r²SCAN gives the (010) facet of M-fergusonite lutetium orthoniobate (5.4 Å film) an E_vac − E_CBM of 3.07 eV.
GGA-PBEsol predicts that neutral V_As (site 3 of 7) in In4GaAl2As7 (P1) (28-atom cell) has an average displacement of first-nearest-neighbor atoms away from the defect site of -0.175 Å and a displacement d_max of the most displaced host atom of 1.035 Å.
r²SCAN predicts that the (001) facet of TaRh2 (I4_1/amd) (6.0 Å film) has a mean NN distance of 2.676 Å, a slab thickness between the outermost nuclei of 3.946 Å and a minimum atomic pair distance r_min of 2.649 Å.
r²SCAN gives neutral V_Fe in FeAl2 (Fd-3m) (24-atom cell) an average displacement of first-nearest-neighbor atoms away from the defect site of -0.010 Å and a displacement d_max of the most displaced host atom of 0.165 Å.
HSE predicts that Zr2Ni2Sn (P4_2/mnm) (remark: doubtful: it includes the strain energy of another functional's geometry) has an E_f of -0.64 eV/atom.
r²SCAN gives neutral Al_Sb (site 2 of 3) in In2Al4As3Sb3 (P3m1) (48-atom cell, from the pure elements) (remark: doubtful: it includes the strain energy of another functional's geometry) a defect formation energy of 2.39 eV.
M08-HX gives ilmenite-type nickel titanium oxide (remark: not the ground state) a calculated max. energy gap near EF of 7.814 eV, a calculated HOMO-LUMO energy gap ΔEHL of 7.814 eV and a maximum site-projected spin moment of 1.778 μB. In experiments on NiTiO3 (R-3), the ordered moment is 2.25 μB (powder, for Ni, neutron diffraction).
HSE gives the (001) surface of K2TlVSe4 (I-42m) (7.6 Å film) an E_vac − E_CBM of 3.68 eV.
r2SCAN+rVV10 predicts that Co_Pd in NbPdSi (Pnma) (1 in 8) has a mean density of states in a window of roughly ±0.4 eV centred on EF of 0.536 states/eV per atom.
r2SCAN+rVV10 predicts that Pd_Ni in nickel monosilicide (Pmmn) (1 in 16) has a mean density of states in a window of roughly ±0.4 eV centred on EF of 0.264 states/eV per atom.
BEEF-vdW predicts that a thin film exposing the (001) face of Ag2In (about 12 Å thick ({0001} on the underlying hexagonal axes), with Ga for the outermost In) has a work function of 4.52 eV.
r2SCAN+SOC gives a neutral As-on-Al antisite (4-fold site) in In3AlN2As2 (Pm) (32-atom cell) a mean density of states in a window of roughly ±0.4 eV centred on EF of 0.078 states/eV per atom.
GGA-PBEsol predicts that the (010) surface of TlNi3O6 (C2/m) (12.7 Å film) has a net magnetic moment μ of 0.04 μB/atom.
GGA-PBEsol gives Zr_Hf (9-fold site) in Hf2MoPtSi2 (Pmn2_1) (1 in 8) a mean density of states in a window of roughly ±0.4 eV centred on EF of 0.565 states/eV per atom.
r²SCAN predicts that the (10-10) facet of Cu2SnBi (P-3m1) (3.7 Å film) has a work function of 4.41 eV.
r²SCAN predicts that a neutral Fe-on-Al antisite (14-fold site) in Fe5Al4Si (P4/mmm) (40-atom cell, from the pure elements) (remark: doubtful: it includes the strain energy of another functional's geometry) has a defect formation energy of 0.77 eV.
mBEEF gives Ta2W2MoSi10 (Fmm2) a mean density of states in a window of roughly ±0.4 eV centred on EF of 0.214 states/eV per atom.
GGA-PBEsol predicts that the (11-20) facet of KMnVF6 (P312) (8.2 Å film) has an E_surf of 0.49 J/m².
r2SCAN+D3(BJ)-ATM predicts that O_N in Zr4GaPN2 (P-6m2) (1 in 8) has a substitution energy of -1.10 eV.
r²SCAN predicts that 4Hb-tantalum disulphide has a mean density of states in a window of roughly ±0.4 eV centred on EF of 0.507 states/eV per atom.
BLYP predicts that Sn_P (next to 1 La, 2 Sc and 3 Y) in LaY2ScP4 (P2/m) (1 in 16) (remark: doubtful: it includes the strain energy of another functional's geometry) has a substitution energy of 2.74 eV.
r²SCAN gives a thin film exposing the (001) face of Hf2CoNi6 (about 12 Å thick (on the ordered crystal's own axes), with Pd for the outermost Ni) (remark: doubtful) a work function of 4.76 eV.
rMS-RPBEl gives Ag_Au in Ni2AuIn (P4/mmm) (1 in 8) (remark: doubtful: the average over energy may be far from the value at the Fermi level itself, and can even change the other way) a mean density of states in a window of roughly ±0.4 eV centred on EF of 0.614 states/eV per atom.
DFT-LDA predicts that the (10-10) surface of YSc2Al6 (P6/mmm) (20.1 Å film) has a work function of 4.46 eV.